First-principles data

Q: What does PET-OMat-S (machine-learned potential) give for Ru substituting for Co in TiCoNiSi6 (P3m1) (1 in 4)?
A: The ΔE$_{sub}$ is 0.69 eV.

Task: estimate the PET-OMat-S (machine-learned potential) result for a neutral H interstitial in Co (Fm-3m) (27-atom cell, from the pure elements).
Answer: formation energy 0.10 eV

Q: What does DFT-HSE06 give for AlAgSSe (010) (Cc, No. 9) (12.2-Å-thick slab)?
A: The calculated minimum direct band gap is 2.853 eV.

Q: What does SevenNet-0 (machine-learned potential) give for Li2Au3Sn (C2/m)?
A: The incompressibility is 57 GPa.

Q: What does DFT (LDA) give for a sheet of 1T-TaS2 (P-3m1) (4 layers)?
A: The energy of cleavage is 0.31 J m-2.

Task: estimate the revTPSS result for a (001)-oriented surface of karrooite (Ti$_2$MgO$_5$) (Cmcm, No. 63) (15.0-Å-thick slab) (remark: doubtful: it includes the strain energy of another functional's geometry).
Answer: surface energy σ 1.28 J m-2

Q: What does DFT (LDA) give for In$_2$RbCsBr$_3$F$_3$ (R3m, No. 160) (remark: doubtful: the cell and its end members may not have kept one structure)?
A: The mixing enthalpy with respect to R3m Cs$_2$In$_2$Br$_3$F$_3$ and R3m Rb$_2$In$_2$Br$_3$F$_3$ is 4.246 meV atom⁻¹.

Task: estimate the optB88-vdW result for the neutral C self-interstitial (C$_\text{i}$) in YCI (C2/m, No. 12) (24-atom supercell).
Answer: average DOS within approximately ±0.4 eV of the Fermi level 0.158 states/eV per atom

Q: What does DFT-PBE give for Pd$_2$Ir (010) (Cmmm, No. 65) (17.4-Å-thick slab)?
A: The work function is 5.32 eV.

Q: What does DFT (LDA) give for a neutral As-on-Sb antisite in In2AlAs2Sb (P3m1) (24-atom cell)?
A: The calculated energy gap between occupied and unoccupied states is 0.000 eV.

Q: What does DFT-PBE give for chalcopyrite InAgS$_2$ (110) (6.3-Å-thick slab)?
A: The electron affinity (EA) is 4.38 eV.

Q: What does DFT-r2SCAN give for delta-Ni$_2$Al$_3$ (0001) (9.8-Å-thick slab)?
A: The work function is 4.12 eV.

Q: What does DFT (LDA) give for a neutral Bi-site vacancy (V$_\text{Bi}$) (site 2 of 2) in FeBi$_2$ScO$_6$ (R3, No. 146) (30-atom supercell)?
A: The net spin magnetic moment per cell is 12 μB and the max. atomic spin moment m$_s$ is 4.012 μB.

Task: estimate the PET-OMat-S (machine-learned potential) result for Ti$_3$CN$_2$ (100) (C2/m, No. 12) (13.5-Å-thick slab).
Answer: surface energy σ 3.14 J m-2

Task: estimate the DFT-PBEsol result for a neutral Si-site vacancy (V$_\text{Si}$) (site 4 of 4) in TiZrSi$_4$ (Amm2, No. 38) (30-atom supercell, elemental reference states).
Answer: formation energy 1.77 eV

Q: What does PBE+D3(BJ) give for the (110) surface of chalcopyrite CuInSe2 (I-42d) (6.2 Å film)?
A: The VBM depth below vacuum is 5.11 eV.
Experimentally, CuInSe2 (I-42d) has an ionisation energy of 5.65 eV (single crystal, (011) face, photoelectron spectroscopy).

Q: What does GFN1-xTB (tight binding) give for Ga$_3$AlP$_4$ (P-43m, No. 215)?
A: The mixing enthalpy with respect to F-43m GaP and F-43m AlP is -34.49 meV atom⁻¹.

Q: What does revPBE give for SnGeS$_2$ (010) (Cm, No. 8) (7.8-Å-thick slab) (remark: doubtful: it includes the strain energy of another functional's geometry)?
A: The surface energy σ is -0.07 J m-2.

Q: What does HSE06@PBE give for lonsdaleite (C)?
A: The calculated VBM–CBM gap is 4.38 eV.
As measured, C (diamond, Fd-3m) has a band gap of 5.5 eV.

Q: What does DFT (LDA) give for Ta substituting for Ir (site 1 of 2) in WIr3O8 (Immm) (1 in 6)?
A: The average DOS within approximately ±0.4 eV of the Fermi level is 0.397 states/eV per atom.

Task: estimate the GLLB-SC result for BN (P-6m2, No. 187).
Answer: m$_e$* 0.82 m₀

Q: What does SevenNet-0 (machine-learned potential) give for the (001) surface of ZrNbP (Pnma) (16.5 Å film)?
A: The surface energy σ is 1.99 J m-2.

Q: What does DFT-PBEsol give for Hf substituting for Lu (site 2 of 3) in LaLuO3 (P3m1) (11.1% Hf) (remark: doubtful: the moment doesn't fit the electron count, so bands are partly filled on this k-mesh)?
A: The net spin magnetic moment per cell is 0.651 μB and the max. atomic spin moment m$_s$ is 0.061 μB.

Q: What does DFT-PBE give for the (010) surface of PbSO3 (P21/m) (8.0 Å film)?
A: The electron affinity (EA) is 3.33 eV.